{"formula": "GeTiO₄", "sg": "Cc, monoclinic", "case": "(100)-plane biaxial strain: +2%", "xc": "evGW0@PBEsol", "remark": "doubtful: the cells may differ in a second way, such as a distortion that only some of them made, so their differences needn't come from the stated change", "calculated direct gap Eg,dir [eV]": 7.318}
{"formula": "Zn₃CdTe₄", "sg": "R3m, rhombohedral", "case": "uniaxial strain ε = +1.5% along [112̄0]", "xc": "hybrid DFT (HSE06)", "calculated direct gap Eg,dir [eV]": 1.875}
{"formula": "MgZnS2", "sg": "R3m", "xc": "TASK", "calculated direct gap Eg,dir [eV]": 4.170}
{"formula": "MgCd2O3", "sg": "Immm", "xc": "hybrid DFT (HSE06)", "calculated direct gap Eg,dir [eV]": 2.412}
{"formula": "Mn₂CaO₈", "sg": "P3̄m1, trigonal", "xc": "DD-RSH-CAM", "calculated direct gap Eg,dir [eV]": 4.716}
{"formula": "Ga5P3Se3", "sg": "Pmm2", "xc": "DD-r²SCANH", "calculated direct gap Eg,dir [eV]": 1.907}
{"formula": "barium disilicide", "sg": "P4₃32, cubic", "xc": "r²SCAN+D4", "calculated direct gap Eg,dir [eV]": 0.182, "experimental value": "BaSi2 (Pnma): smallest direct gap 1.39 eV (film, 500 nm, 295 K, direct absorption edge from photocurrent spectrum)"}
{"formula": "Ge₃S₂BrCl", "sg": "Cm, monoclinic", "xc": "DFT (PBEsol)", "calculated direct gap Eg,dir [eV]": 0.703}
{"formula": "Cd₂SrO₃", "sg": "P3̄m1, trigonal", "xc": "SCAN", "calculated direct gap Eg,dir [eV]": 1.326}
{"formula": "potassium azide", "sg": "R3̄m, rhombohedral", "xc": "GW (G0W0@HSE06)", "calculated direct gap Eg,dir [eV]": 7.664}
{"formula": "In6WO12", "sg": "R-3", "case": "-3.6% uniaxial strain along [0001]", "xc": "PBE0", "calculated direct gap Eg,dir [eV]": 4.578}
{"formula": "Bi₂SrBaS₅", "sg": "Cm, monoclinic", "case": "+2.4% [100]/[010] shear strain", "xc": "DD-r²SCANH", "calculated direct gap Eg,dir [eV]": 2.258}
{"formula": "Ge2As2S5", "sg": "P-3m1", "xc": "hybrid DFT (HSE06)", "calculated direct gap Eg,dir [eV]": 0.901}
{"formula": "GaGeP", "sg": "P3m1, trigonal", "case": "+1.5% [0001]/[112̄0] shear strain", "xc": "hybrid DFT (HSE06)", "calculated direct gap Eg,dir [eV]": 1.499, "energy difference ΔE with respect to the unstrained lattice [meV atom⁻¹]": 0.752, "shear stress [GPa]": 0.755}
{"formula": "GaAl2P3", "sg": "P63mc", "xc": "r²SCAN-L", "calculated direct gap Eg,dir [eV]": 2.223}
{"formula": "HfSn₂SiO₈", "sg": "Cmm2, orthorhombic", "xc": "HISS", "calculated direct gap Eg,dir [eV]": 4.969}